First-principles data

Within r2SCAN+SOC, the (001) surface of YInGaN3 (space group P2_1) (slab thickness = 10.6 Å) is found to have an ionisation energy of 3.79 eV.

Within DFT-r2SCAN, the point defect V_N[0] (site 3 of 4) in Ga3Al3N4P2 (space group P3m1) (36 atoms/cell) is found to have a mean density of states in a window of roughly ±0.4 eV centred on EF of 0.111 states/eV per atom.

The (010) surface of La3Co2Ni4 (space group C2/m) (slab thickness = 7.9 Å) was studied in DFT-HSE06, where its work function Φ equals 2.95 eV.

Within DFT-PBEsol, the (001) surface of BaTeS3 (space group Pnma) (5.5 Å film) is found to have a surface energy γ of 0.29 J/m2.

The (110) surface of La2YCu3O6 (space group C2/m) (7.2 Å film) was studied in SevenNet-0 (machine-learned potential), where its surface energy γ equals 0.60 J/m2.

Within DFT-PBEsol, Zn2PCl (space group I-42d) is found to have a harmonic mean of the directional hole effective masses of 0.829 m0, a G_VRH of 18.10 GPa, a Young's modulus (Voigt–Reuss–Hill average) of 48.44 GPa, an elastic constant C11 of 59.44 GPa, an elastic constant C12 of 44.85 GPa and an elastic constant C13 of 40.87 GPa.

The point defect Ru_Ge[0] in RuCo3Ge3Si (space group R3) (32-atom supercell, elemental reference states) was studied in DFT (LDA) (remark: doubtful: it includes the strain energy of another functional's geometry), where its ΔEf equals 1.64 eV.

The (010) surface of wolframite-type magnesium molybdate (slab thickness = 17.1 Å) was studied in DFT-HSE06, where its calculated min. direct gap equals 4.192 eV. Experimentally, bulk MgMoO4 (C2/m) has a band gap of 4.97 eV (single crystal, optical absorption edge).

Within DFT-PBEsol, Zr2NbPd (space group P4/mmm) (remark: without LO-TO splitting) is found to have a top zone-centre optical mode of 207 cm^-1.

The (001) surface of V3Cr2 (space group I4/mmm) (slab thickness = 14.5 Å) was studied in BEEF-vdW, where its mean density of states in a window of roughly ±0.2 eV centred on EF equals 1.153 states/eV per atom.

Within DFT-HSE06, the (10-11) surface of In2Te3 (indium(III) telluride) (space group R-3c) (slab thickness = 6.1 Å) is found to have a calculated min. direct gap of 1.527 eV. Measurements on bulk In2Te3 (F-43m) find a smallest direct gap of 1.14 eV (298 K).

Al8PAs5Sb2 (space group Cm) was studied in DFT-PBEsol, where its calculated largest spacing between adjacent energy levels near the Fermi level equals 0.817 eV and its calculated E_LUMO − E_HOMO equals 0.817 eV.

Within DFT-HSE06, the (100) surface of Cd3SnSe4 (space group I-42m) (slab thickness = 12.5 Å) is found to have a surface energy γ of 0.49 J/m2.

Within DFT-PBEsol, the (100) surface of Fe5Ga (space group C2/m) (13.8 Å film) is found to have a mean density of states in a window of roughly ±0.2 eV centred on EF of 0.813 states/eV per atom, a near-EF spin polarization of -17.20 % and a maximum local spin moment of 2.632 μB.

The point defect As_Se (site 2 of 3) in WMoSe3Te (space group P-6m2) (1/18 substitution) was studied in DFT-r2SCAN (remark: doubtful), where its net spin magnetic moment per cell equals 0.198 μB and its maximum local spin moment equals 0.035 μB.

The (010) surface of Ba3Zn4Ge2 (space group C2/m) (slab thickness = 6.6 Å) was studied in DFT-HSE06, where its mean density of states in a window of roughly ±0.2 eV centred on EF equals 0.419 states/eV per atom.